Computed values

| compound | space group | observed | theory | remark | V/N [Å3/atom] |
|---|---|---|---|---|---|
| Zn₂Cd₂S₃Se | Pmm2, #25 | - | DFT-PBEsol | - | 22.7 |
| PdPt3Te8 | R-3 | - | DFT (LDA) | - | 23.3 |
| Li2BaSiTe4 | I-42m | - | DFT-PBEsol | - | 30.3 |
| Y₄Ga₃Au | Cm, #8 | - | DFT-r2SCAN | - | 24.0 |
| delta-TaNO | - | TaNO (P21/c): volume 10.66 Å³/atom (diffraction) | SevenNet-l3i5 (machine-learned potential) | - | 13.3 |
| Y₆As₅Bi | C2/m, #12 | - | DFT-r2SCAN | - | 25.8 |
| Fe₄CoAl | P4/mmm, #123 | - | DFT-r2SCAN | - | 11.9 |
| SrPd2Al | P63/mmc | - | DFT-PBEsol | - | 21.4 |
| CaNi2In2 | C2/m | - | MACE-MPA-0 (machine-learned potential) | - | 20.8 |
| Nb₂VW | Fm-3m, #225 | - | r2SCAN+SOC | - | 16.3 |
| HfZr2Sc3CoBi2 | Amm2 | - | DFT-r2SCAN | - | 22.0 |
| Mg2GeO4 | Pbam | Mg2GeO4 (Fd-3m): volume 10.01 Å³/atom (diffraction) | DFT-HSE06 | - | 9.7 |
| K₂HF | R-3m, #166 | - | r2SCAN+D4 | - | 20.2 |
| AuInSe₂ | Fmm2, #42 | - | MACE-MPA-0+D3(BJ) (machine-learned potential) | - | 28.1 |
| Ba₂Y₄Se₅S | C2/m, #12 | - | DFT-r2SCAN | - | 26.7 |
| KAlSTe | I2₁2₁2₁, #24 | - | PBEsol+D3(BJ) | doubtful: it relaxed to a cell whose proportions differ from the given one's by over 8% | 28.6 |